crystal	space group	system	functional	remark	result	experiment
Li2SnTeO6	R3, No. 146	-	SevenNet-l3i5 (machine-learned potential)	-	lowest optical phonon at the zone centre (negative if imaginary) 179.3 cm⁻¹	-
CoFe	Cmmm, No. 65	+3% uniaxial deformation along [100]	WC	-	density of states within about 0.2 eV of the Fermi level 0.913 states/eV per atom; mean Fermi velocity 3.632 10⁵ m/s; spin polarisation near the Fermi level -60.90 %; largest spin moment on one atom 2.589 μB	unstrained CoFe (ordered CsCl type, Pm-3m): ordered moment 3.05 μB (for Fe, approximate)
ZrTiS4	P21/m, No. 11	-	DFT (PBE)	-	density 3.849 g/cm³; mean distance to the nearest neighbour 2.492 Å; lattice constant a 6.476 Å; lattice constant b 3.733 Å; lattice constant c 10.03 Å; β of the conventional cell 107.9 °	-
GaAlBSb3	C2221, No. 20	-	MACE-MPA-0 (machine-learned potential)	-	shear modulus (Hill average) 25.08 GPa; Young's modulus (Hill average) 65.91 GPa; Poisson's ratio (Hill average) 0.314; Vickers hardness (empirical estimate) 3.788 GPa; longitudinal speed of sound in a polycrystal 4.254 km/s; transverse speed of sound in a polycrystal 2.217 km/s	-
rutile TiO2	-	sheared by +5.4% between the [110] and [001] axes	AM05	-	hole mass (harmonic mean over directions) 4.517 m_e; energy relative to the unstrained cell 11.21 meV/atom; shear stress 6.379 GPa	unstrained TiO2 (anatase, I41/amd): hole mass 0.8 m_e (298 K)
Al2PAs	P3m1	-	GW (G₀W₀@LDA)	-	calculated band gap 2.20 eV	-
EuFe9Ga2	I41/amd, No. 141	-	PBE+U	-	volume 14.1 Å³ per atom	-
AuTe2Cl	Cmcm	-	DFT (r2SCAN)	-	volume 27.4 Å³ per atom	volume 26.16 Å³/atom (diffraction)
NbW2Mo	P4mm	-	PW91	-	calculated band gap 0.00 eV	-
Si5C3Ge2	I-4m2, No. 119	-	GFN1-xTB (tight binding)	-	calculated band gap 0.00 eV	-
InGaPAs	I212121, No. 24	-	SevenNet-0 (machine-learned potential)	-	volume 24.8 Å³ per atom	-
PtP2SnSe6	C2	+1% uniaxial strain along [001], other dimensions held	HSE06@PBE	-	calculated band gap 1.12 eV	-
MgSiN2	P3m1, No. 156	-	GW (G₀W₀@LDA)	-	calculated band gap 2.88 eV	MgSiN2 (Pna21): band gap 5.6 eV (X-ray emission and absorption)
CdZn2Te3	C2221	+1.5% biaxial strain in the (100) plane	bond-order (force field)	-	energy relative to the unstrained cell 2.392 meV/atom; mean in-plane stress, positive in tension 0.851 GPa	-
Fe3Cu3Sb2	P-4m2, No. 115	-	MACE-MPA-0 (machine-learned potential)	-	lowest optical phonon at the zone centre (negative if imaginary) 73.59 cm⁻¹	-
NbCd3	Pm-3m	-	DFT (PBEsol)	-	density of states within about 0.2 eV of the Fermi level 0.417 states/eV per atom; mean Fermi velocity 4.819 10⁵ m/s; shear modulus (Hill average) 55.94 GPa; Young's modulus (Hill average) 144.0 GPa; elastic constant C11 163.4 GPa; elastic constant C12 87.62 GPa	-
BaBrI	F-43m, No. 216	under an applied pressure of 4 GPa	PBE0	-	calculated band gap 5.72 eV	BaBrI (Pnma) at ambient pressure: band gap 5.58 eV (measured exciton peak)
layered hexagonal AlN	-	initial space group P63/mmc	DFT (PBE)	-	lattice constant a 3.312 Å; lattice constant c 4.187 Å; density 3.422 g/cm³; mean distance to the nearest neighbour 1.912 Å; shortest distance from Al to another atom 1.912 Å	AlN (2H, P63mc): density 3.26 g/cm³
Co4HfZrSi4	Cmmm	-	DFT (PBEsol)	-	lattice constant a 5.228 Å; lattice constant b 9.558 Å; lattice constant c 5.227 Å; density 7.856 g/cm³; mean distance to the nearest neighbour 2.346 Å	-
GeSe	-	two-dimensional crystal, uniaxially strained by +3% along a shortest lattice vector, transverse dimensions unchanged	revTPSS	doubtful	hole mass (harmonic mean over directions) 0.153 m_e	-
ilmenite-type NaBiO3	-	sheared by +1.8% between the [11-20] and [1-100] axes	DFT (LDA)	-	calculated band gap 1.14 eV	unstrained NaBiO3 (R-3): band gap 2.6 eV
BiSbTe3	-	two-dimensional crystal	DFT (PBEsol)	-	ionization potential 5.27 eV	-
BaSnO2	R3m	-	DFT (PBE)	-	lattice constant a 4.206 Å; lattice constant c 16.96 Å; density 5.520 g/cm³; mean distance to the nearest neighbour 2.269 Å	-
TiTaRu2	P4/mmm, No. 123	-	PET-MAD-S 1.6 (machine-learned potential)	-	elastic constant C44 85.94 GPa; Poisson's ratio (Hill average) 0.294; longitudinal speed of sound in a polycrystal 4.752 km/s; transverse speed of sound in a polycrystal 2.568 km/s; elastic Debye temperature 344.1 K	-